Pb₂Bi₂Te₅ (P3̄m1), (0001) facet | r2SCAN+rVV10 | ionization potential (IP): 5.58 eV
WZ indium arsenide | r2SCANh | cell volume per atom: 28.2 Å³/atom; vs expt.: InAs (F-43m): volume 27.79 Å³/atom (diffraction)
Sm2Ir3Ga9 (Cmcm), (010) surface | r²SCAN | work function: 3.64 eV
Hf₃₆In₁₈CN₁₈ (Cm), spin-unpolarized | r²SCAN | theoretical band gap Eg: 0.00 eV
Pb₈RhSn₇Te₁₆ (P1) | r2SCAN+rVV10 | cell volume per atom: 32.6 Å³/atom
AgSi2P3 (Cc), (13-3) surface | r2SCAN+rVV10 | electron affinity (semilocal DFT): 4.81 eV | semilocal ionization energy: 5.23 eV
FeAsSe (P21/c) | r²SCAN | net magnetic moment μ: 0.00 μB per atom
C₂H₄O₂N₂ (P2₁/c) | HSE | theoretical minimum direct band gap: 3.28 eV